Computed values

DFT (LDA) predicts that PbTiO₃ (lead titanium oxide) (P4mm) (+1.2% equibiaxial strain in (001)) has an atomic volume of 12.1 Å³/atom. As measured, unstrained PbTiO3 (P4mm) has a volume of 12.66 Å³/atom (90 K, diffraction). DFT-PBE predicts that ordered Hg₁.₅Zn₁.₅P₂ (P-43m) has a heat of formation of 0.25 eV atom⁻¹. DFT-PBE predicts that high tridymite (silicon dioxide) (at a pressure of 2 GPa) (remark: doubtful) has a directionally averaged hole effective mass (harmonic mean) of 1.481 m_0. DFT (LDA) gives TiTaNbRu₃ intermetallic (Amm2) ((010) plane strained biaxially by -3.6%, remaining dimensions unchanged) a near-Fermi-level density of states (DOS, window half-width ≈ 0.2 eV) of 0.766 states/eV per atom. DFT-PBEsol predicts that beta-beryllia has a theoretical lowest direct band-gap energy E_dir of 7.087 eV. In experiments on BeO (P63mc), the band gap is 10.6 eV. DFT-PBEsol gives ordered CdS₀.₅Se₀.₅ (P4/mmm) (+2% equibiaxial strain in (001)) an energy relative to the unstrained structure of 6.471 meV/atom and a mean in-plane normal stress in the tension-positive convention of 2.539 GPa. DFT-PBEsol gives cubic calcium ruthenium trioxide (fixed SrRuO₃ cell) a nearest-neighbor distance averaged over all atoms of 2.115 Å and an average nearest-neighbor distance at the 12-coordinate Ca site of 2.762 Å. DFT-r2SCAN gives C₂SiV (P6₃mc) a frequency of the lowest Γ-point optical mode (negative values denote imaginary frequencies) of 124.2 cm⁻¹.